When AlB4P5 (Cm) is calculated with DFT (PBEsol), the ΔH_f is -0.32 eV atom⁻¹.
When Ru3NiSi8 (R-3m) is calculated with DFT (PBEsol), the ΔH_f is -0.37 eV atom⁻¹.
When FeMoPSb (P3m1) is calculated with DFT (PBEsol), the ΔH_f is -0.23 eV atom⁻¹.
We ran MACE-MPA-0 (machine-learned potential) on SnGe2O6 (C222) and found that its ΔH_f is -1.65 eV atom⁻¹.
We ran DFT (PBE) on B20 ruthenium monosilicide and found that its ΔH_f is -0.63 eV atom⁻¹. As measured, RuSi (phase not stated) has a formation enthalpy of -15.9 kcal/mol (298 K).
We ran DFT (PBEsol) on Ag3Cu2NiSn2 (Pm) and found that its ΔH_f is 0.02 eV atom⁻¹.
When L12 lanthanum tristannide (Pm-3m) is calculated with DFT (r2SCAN), the ΔH_f is -0.56 eV atom⁻¹. In the lab, it shows a formation enthalpy of -243 kJ/mol (give or take 0.021, by direct calorimetry).
We ran DFT (r2SCAN) on AuCuAl4 (Cccm) (remark: doubtful: it includes the strain energy of another functional's geometry) and found that its ΔH_f is -0.18 eV atom⁻¹.
We ran DFT (PBEsol) on PbTi2ZrO6 (I-42m) and found that its ΔH_f is -2.62 eV atom⁻¹.
We ran PET-MAD-S 1.6 (machine-learned potential) on Zn4SSe2Te (P3m1) and found that its ΔH_f is -0.80 eV atom⁻¹.
When IrCu3 (C2/m) is calculated with DFT (r2SCAN) (remark: doubtful: it includes the strain energy of another functional's geometry), the ΔH_f is 0.09 eV atom⁻¹.
We ran DFT (PBEsol) on MnFePt6 (P4/mmm) (remark: doubtful: it includes the strain energy of another functional's geometry) and found that its ΔH_f is -0.25 eV atom⁻¹.